Calculated properties

Task: estimate the optB88-vdW result for WGe2 [No. 180].
Answer: computed bandgap energy 0.00 eV

Q: What does HSE03 give for Ta2Fe3Co(10-10) surface [No. 194] (8.1-Å-thick slab)?
A: The computed bandgap energy is 0.00 eV.

Q: What does PBEsol give for the (100) surface of Ta4Ir [I4/m] (7.1 Å film)?
A: The computed bandgap energy is 0.00 eV.

Task: estimate the HSE06 result for a (110) film of ZrNi2Ga (about 8 Å thick).
Answer: computed bandgap energy 0.00 eV

Q: What does PBEsol+DMFT give for MnRhTe(1 1 0) surface [No. 216] (6.4-Å-thick slab)?
A: The computed bandgap energy is 0.00 eV.

Q: What does LDA give for the (110) surface of MnCo2Al [Fm-3m] (4.0 Å film)?
A: The computed bandgap energy is 0.00 eV.

Task: estimate the HSE06 result for InSn3Bi(0 0 1) surface [No. 11] (8.7-Å-thick slab).
Answer: computed bandgap energy 0.00 eV

Task: estimate the revTPSS result for the (11-20) surface of wurtzite AlP [P63mc] (3.9 Å film).
Answer: computed bandgap energy 2.35 eV
In the lab, bulk AlP (F-43m) shows a band gap of 2.42 eV (298 K).

Task: estimate the HISS result for EuCu2Ga2 [P4/nmm].
Answer: computed bandgap energy 0.00 eV

Task: estimate the r2SCAN+SOC result for the (001) surface of TaPt8 [I4/mmm] (5.9 Å film).
Answer: computed bandgap energy 0.00 eV

Task: estimate the r2SCAN+D3(BJ) result for a freestanding sheet of ThOI2 [No. 160] (thickness of 4 layers).
Answer: computed bandgap energy 1.89 eV

Task: estimate the HSE06 result for Cs2AgCuBr6(1 0 0) surface [No. 139] (11.1-Å-thick slab).
Answer: computed bandgap energy 1.03 eV

Q: What does HSE06+D3(BJ) give for a freestanding sheet of HgVO3 [No. 2] (1 layer thick)?
A: The computed bandgap energy is 3.41 eV.

Task: estimate the HSE06 result for the (10-11) surface of W7Ni6 [R-3m] (8.1 Å film).
Answer: computed bandgap energy 0.00 eV

Q: What does HSEsol give for MgBrAt [C2/m]?
A: The computed bandgap energy is 3.43 eV.

Task: estimate the r2SCAN+rVV10 result for CaNiCN(1 0 0) surface [No. 129] (6.8-Å-thick slab).
Answer: computed bandgap energy 0.00 eV

Q: What does HSE06 give for Sc2Ge2Se5(0 1 0) surface [No. 8] (10.9-Å-thick slab)?
A: The computed bandgap energy is 2.17 eV.

Q: What does HSE06+D3(BJ) give for 3R-WSe2?
A: The computed bandgap energy is 1.53 eV.
When WSe2 (2H, P63/mmc) is measured, the band gap is 1.2 eV.

Task: estimate the HSE06+D3(BJ) result for ZrTiVSe6 [Cm].
Answer: computed bandgap energy 0.00 eV

Q: What does PBEsol give for the (100) surface of BaCaSi [Pnma] (12.7 Å film)?
A: The computed bandgap energy is 0.00 eV.

Task: estimate the HISS result for the (10-10) surface of W5Mo3 [R32] (8.2 Å film).
Answer: computed bandgap energy 0.00 eV

Task: estimate the r2SCAN+rVV10 result for LiNi2Si(1 1 0) surface [No. 225] (5.8-Å-thick slab).
Answer: computed bandgap energy 0.00 eV

Q: What does PBEsol give for ordered Ta0.5Nb0.5N(1 0 0) surface [No. 44] (7.2-Å-thick slab)?
A: The computed bandgap energy is 0.00 eV.

Task: estimate the r2SCAN result for Ba2LiCuAs2 [No. 38].
Answer: computed bandgap energy 0.47 eV

Task: estimate the HISS+SOC result for a freestanding sheet of Bi2STeI2 [No. 6] (thickness of 2 layers).
Answer: computed bandgap energy 0.69 eV

Task: estimate the HSE06 result for MgZrN2(1 1 0) surface [No. 141] (4.7-Å-thick slab).
Answer: computed bandgap energy 0.94 eV

Q: What does RS-DDH give for K2AlGaSe4 [C2]?
A: The computed bandgap energy is 4.05 eV.

Q: What does GAM give for Co3PtNi2Cu2Al8 [No. 107]?
A: The computed bandgap energy is 0.00 eV.

Task: estimate the HSEsol result for the (11-20) surface of Ti3MoC4 [R-3m] (7.6 Å film).
Answer: computed bandgap energy 0.00 eV

Task: estimate the HISS result for AuCu2 [No. 141].
Answer: computed bandgap energy 0.00 eV

Task: estimate the vdW-DF2 result for a slab cut parallel to the (110) plane of MgScZr2 (thickness ≈ 9 Å, Li substituted for the outermost Mg).
Answer: computed bandgap energy 0.00 eV

Q: What does PBEsol give for the (110) surface of MnFe2PdNi2 [P4/mmm] (5.5 Å film)?
A: The computed bandgap energy is 0.00 eV.